DFT results

We ran PET-MAD-S 1.6 (machine-learned potential) on P substituting for Se (site 1 of 3) in Nb2W2S5Se3 (space group P1) (1 in 6) (remark: doubtful: it includes the strain energy of another functional's geometry) and found that its substitution energy E_sub is 0.9 eV. We ran WC on a (100) slab of Br5 P1 Rb2 (space group I4mm) (7.7-Å-thick slab) (remark: doubtful: it includes the strain energy of another functional's geometry) and found that its surface energy σ is 0.1 J/m². We ran PBEsol on the (10-10) surface of CoCuSn6 (space group R-3) (8.8 Å film) and found that its surface energy σ is 0.7 J/m². We ran PBEsol on the (110) surface of MnFeGa (space group I4mm) (3.7 Å film) and found that its average nearest-neighbor distance ⟨d_NN⟩ is 2.445 Å, its slab thickness d between the centres of the outermost atoms is 2.600 Å and its shortest interatomic distance is 2.384 Å. We ran r²SCAN+SOC on N4 Sc1 Zr4 (space group I4/m) and found that its calculated band gap is 0.0 eV. We ran MS0 on a (0001) slab of PuCl3 (plutonium(III) chloride) (space group P63/m) (8.3-Å-thick slab) and found that its net magnetization is 1.2 μB/atom. When CaPtGe (space group P213) is calculated with HSE06, the cell volume per atom is 23 A^3/atom. Experimentally, CaPtGe (Pnma) has a volume of 19.59 Å³/atom (diffraction). We ran r2SCAN on Ca2 Cu1 Ru1 Zn6 (space group C2/m) and found that its electronic density of states near the Fermi level (within about 0.4 eV) is 0.399 states/eV per atom. When a substitutional Rh impurity at the Co site (Rh_{Co}) (next to 12 Co) in Al1 Co7 (space group Fm-3m) (1 in every 28 substituted) is calculated with PBEsol, the electronic density of states near the Fermi level (within about 0.4 eV) is 1.387 states/eV per atom, the spin polarisation near the Fermi level is -45.25 %, the total magnetic moment per cell is 36.38 μ_B and the largest on-site spin moment is 1.460 μ_B. When Pd4Cd4Bi (space group C2/m) is calculated with r2SCAN, the electronic density of states near the Fermi level (within about 0.4 eV) is 0.356 states/eV per atom. We ran PBEsol+DMFT on a neutral Ni vacancy (V_{Ni}) (site 1 of 2) in In1 Ni6 Sb1 (space group P-6m2) (periodic cell with 24 atoms) and found that its largest screened d-shell local moment in the paramagnetic phase is 0.117 μ_B and its max. d-shell μ_inst is 0.992 μ_B. When a (100) slab of La1 P1 Pd2 Sb1 (space group P4/nmm) (6.7-Å-thick slab) is calculated with HSE06 (remark: doubtful), the electronic density of states near the Fermi level (within about 0.2 eV) is 0.313 states/eV per atom. When a (010) slab of Ca1 Cu2 Mg2 (~9 Å thick, indexed on the ordered crystal's axes) is calculated with HSE06, the E_vac − E_F is 3.3 eV. When a neutral Al interstitial in In3AlAsSb3 (space group C2) (48-atom cell, from the pure elements) is calculated with optB86b-vdW (remark: doubtful: it includes the strain energy of another functional's geometry), the formation energy E_f is 1.7 eV. When an ultrathin sheet of Ga2Te5 (digallium pentatelluride) (space group Cmc21) (2-layer-thick film) is calculated with HISS (remark: doubtful), the ionization potential (IP) is 5.3 eV. We ran SevenNet-0 (machine-learned potential) on a neutral Ti vacancy (V_{Ti}) in Ca1 La1 O6 Ti2 (space group R32) (40-atom cell, μ_i = μ_i(pure element)) and found that its formation energy E_f is 3.1 eV.